Simulation summary

Formula	Symmetry	System	Functional	Remark	Result	expt.
Rb2TlInI4	P2/m	Se substituting for I (next to 2 In, 3 Rb and 1 Tl), 1 in 16	B3PW91	-	calculated widest gap in the density of states around EF 2.036 eV; net spin magnetic moment per cell 1 μB; maximum local spin moment 0.201 μB	-
LiBC4N4 (LiTCB)	P-43m, No. 215	aluminum on the boron site (Al_{B}), 1/4 substitution	r²SCAN	-	calculated widest gap in the density of states around EF 6.618 eV; calculated energy separation between the highest filled and lowest empty states 6.618 eV	-
Zr3HfS4Se4	P3m1, No. 156	-	HSE06+D3(BJ)	-	calculated widest gap in the density of states around EF 1.317 eV; calculated energy separation between the highest filled and lowest empty states 1.317 eV	-
AlAuS2	P2/c, No. 13	neutral antisite aluminum on the gold sublattice (Al_{Au}), simulation box of 32 atoms	HSE	-	calculated widest gap in the density of states around EF 0.502 eV; calculated energy separation between the highest filled and lowest empty states 0.192 eV	-
Ga2Te5 (digallium pentatelluride)	I4/m, No. 87	-	revPBE0	-	calculated widest gap in the density of states around EF 2.303 eV; calculated energy separation between the highest filled and lowest empty states 2.303 eV	Ga2Te5 (I4/m): smallest direct gap = 1.36 eV (film, optical absorption corrected for scattering)
SiBiSe3	R-3, No. 148	-	HSE06+D3(BJ)	-	calculated widest gap in the density of states around EF 1.327 eV; calculated energy separation between the highest filled and lowest empty states 1.327 eV	-
Bi2Pb2S3Po2	P-3m1, No. 164	neutral hydrogen in an interstitial position (H_{i}), simulation box of 36 atoms	DSH	doubtful: the cell's symmetry or starting geometry may have kept it from a lower structure	calculated widest gap in the density of states around EF 0.319 eV; calculated energy separation between the highest filled and lowest empty states 0.319 eV; net spin magnetic moment per cell 1 μB; maximum local spin moment 0.590 μB	-
CsPbBr3 (caesium lead bromide)	Cmcm, No. 63	sulfur on the bromine site (S_{Br}) (4-fold site), 1/18 substitution	r²SCAN	-	calculated widest gap in the density of states around EF 2.561 eV; calculated energy separation between the highest filled and lowest empty states 0.000 eV	-